Calculated properties

| formula | symmetry | functional | remark | formation energy [eV per atom] | experimental value |
|---|---|---|---|---|---|
| TaVS5 | Pm | DFT-PBEsol | - | -0.55 | - |
| Ba3ZrSn2O9 | Cmmm | DFT-r2SCAN | doubtful: it includes the strain energy of another functional's geometry | -2.86 | - |
| K2TaNbS6 | P4/mmm | WC | - | -1.14 | - |
| Pb2SbNbO6 | Pmm2 | MACE-MPA-0 (machine-learned potential) | - | -1.68 | - |
| HfTaCN | P4/mmm | DFT-PBEsol | - | -1.28 | - |
| Na4SnO3 | Cc | DFT-r2SCAN | - | -1.58 | - |
| ZrSSe | P3m1 | DFT (LDA) | doubtful: it includes the strain energy of another functional's geometry | -1.51 | - |
| ScAuP | P6̄2m | DFT-PBE | doubtful: it includes the strain energy of another functional's geometry | -0.74 | - |
| Co₂NBr | P3m1 | MACE-MPA-0 (machine-learned potential) | - | 0.10 | - |
| AuAg₂In | P6̄m2 | MACE-MPA-0 (machine-learned potential) | - | 0.01 | - |
| orthorhombic PtSi | Pnma | MS2 | doubtful: it includes the strain energy of another functional's geometry | -0.52 | formation enthalpy -120 kJ/mol (298.15 K) |
| CaSn | Cmcm | PBE+D3(BJ) | - | -0.70 | formation enthalpy -38 kcal/mol, or -0.824 eV/atom (298 K) |
| LiNa₂CuSe₂ | P6̄m2 | PET-OMat-S (machine-learned potential) | - | -0.86 | - |
| Cu3Si4O12 | Im-3 | WC | doubtful: it includes the strain energy of another functional's geometry | -1.77 | - |
| CaPb₂Bi₂ | P3̄m1 | DFT-PBE | doubtful: it includes the strain energy of another functional's geometry | -0.22 | - |
| ordered Zr₀.₅Ti₀.₅S₂ | P3̄m1 | DFT (LDA) | doubtful: it includes the strain energy of another functional's geometry | -1.55 | - |